DFT results

* As2Be (C2/c): r²SCAN shear modulus of elasticity 58.6 GPa, Young's modulus (Y) 140 GPa
* BeGeHTb (P4/nmm): r²SCAN shear modulus of elasticity 64 GPa, Young's modulus (Y) 156 GPa
* V2CH2 (P-3m1): PBEsol shear modulus of elasticity 137 GPa, Young's modulus (Y) 343 GPa
* YWN3 (R-3): r²SCAN shear modulus of elasticity 77 GPa, Young's modulus (Y) 204 GPa
* O4Tm2 (C2/m): r²SCAN shear modulus of elasticity 72 GPa, Young's modulus (Y) 189 GPa
* CsScP2Se6 (P312): r2SCAN+rVV10 shear modulus of elasticity 8 GPa, Young's modulus (Y) 20 GPa
* SrCa6Pd3O12 (P2/c): r²SCAN shear modulus of elasticity 55 GPa, Young's modulus (Y) 141 GPa
* epsilon-Ag3Sn (Pmmn): r2SCAN+rVV10 shear modulus of elasticity 30 GPa, Young's modulus (Y) 82 GPa; vs expt.: Young's modulus 78.9 GPa (nanoindentation)
* Pd5SZn (P4/mmm): r²SCAN shear modulus of elasticity 51 GPa, Young's modulus (Y) 138 GPa
* Au9MgPdSc4 (I4): r²SCAN shear modulus of elasticity 44 GPa, Young's modulus (Y) 118 GPa
* Cu3S2Se2 (I213): r²SCAN shear modulus of elasticity 19 GPa, Young's modulus (Y) 52 GPa
* P5Sc4Zr (P63/mmc): PBEsol shear modulus of elasticity 68 GPa, Young's modulus (Y) 170 GPa
* hexagonal Si5Y3: r²SCAN shear modulus of elasticity 63 GPa, Young's modulus (Y) 149 GPa
* 2H-WS2 (P63/mmc): r2SCAN+rVV10 shear modulus of elasticity 35 GPa, Young's modulus (Y) 87 GPa; vs expt.: WS2 (P63/mmc): Young's modulus 302.4 GPa (monolayer)
* γ-ferric oxyhydroxide (Cmc21): r2SCAN+rVV10 shear modulus of elasticity 49 GPa, Young's modulus (Y) 127 GPa
* CoCrO6W (P312): r²SCAN shear modulus of elasticity 155 GPa, Young's modulus (Y) 391 GPa